1. Br6 Cs2 Mo1 (space group Fm-3m, No. 225): r²SCAN magnetization M 0.22 μB per atom
2. wurtzite beryllia, -2% biaxial strain parallel to (10-10): LDA (remark: without LO-TO splitting) highest phonon wavenumber at q = 0 (without LO–TO splitting) 917 1/cm; vs measured: unstrained BeO (bromellite, P63mc): highest zone-centre phonon 1097 cm⁻¹ (Raman)
3. SrTe (strontium telluride) (space group P6_3/mmc, No. 194), at 3 gigapascals: DD-r2SCANH theoretical minimum direct band gap 3.291 eV; vs measured: SrTe (Fm-3m) at ambient pressure: smallest direct gap 3.6 eV (optical spectroscopy)
4. Ni2 P2 Sm1 (space group Fmmm, No. 69), +2% biaxial strain parallel to (001): HSE06 magnetization M 0.00 μB per atom
5. Co1 Fe1 Ge2 Sc1 (space group I-4m2, No. 119): PBEsol wavenumber of the lowest-lying optical phonon at the Brillouin zone centre (negative if imaginary) 141.0 1/cm
6. C1 Cu1 Nb2 (space group R-3m, No. 166): r²SCAN wavenumber of the lowest-lying optical phonon at the Brillouin zone centre (negative if imaginary) 103.2 1/cm
7. Y2OS2 (space group Cmc21): rVV10 (remark: without LO-TO splitting) highest phonon wavenumber at q = 0 (without LO–TO splitting) 433 1/cm
8. Al2PSb (space group Cm), on the lattice of Ga2PSb: HSE06 theoretical energy band gap 1.40 eV
9. Ba2 Cl1 Ga1 O3 (space group P4/nmm, No. 129): r2SCAN+D3(BJ) conduction-band effective mass 0.39 m0
10. rock-salt gallium(II) telluride, +2.25% equibiaxial strain in (001), other strain components zero: optB88-vdW wavenumber of the lowest-lying optical phonon at the Brillouin zone centre (negative if imaginary) 35.10 1/cm
11. Ga2 N1 P1 (space group P4/mmm, No. 123), +2.4% biaxial strain parallel to (001): OFR2 (remark: doubtful) strain energy 11.06 meV per atom
12. Si2 Ti1 V1 (space group Immm, No. 71): OFR2 DOS near EF (about ±0.2 eV) 0.589 states/eV per atom, average vF 4.352 10⁵ m/s
13. Pt1 S2 Se2 Sn1 (space group C2/m, No. 12), +0.8% uniaxial deformation along [001]: rVV10 (remark: without LO-TO splitting) highest phonon wavenumber at q = 0 (without LO–TO splitting) 295 1/cm
14. As1 B2 P1 (space group P-4m2, No. 115), at 12 gigapascals: r²SCAN a-axis length 3.220 angstrom, unit-cell parameter c 4.557 angstrom, crystallographic density Dx 4.482 g/cc, mean nearest-neighbour distance 1.956 angstrom, shortest B–X distance (X in the first shell) 1.939 angstrom, longest B–neighbour distance in the first coordination sphere 2.006 angstrom
15. Cu2 Se1 Si1 Te2 (space group Cmc2_1, No. 36): PBEsol formation energy from the elements -0.09 eV per atom
16. Ca1 In3 (space group Pm-3m, No. 221): r²SCAN total EPC strength λ 0.535, electron mean free path at 300 K 9.273 nm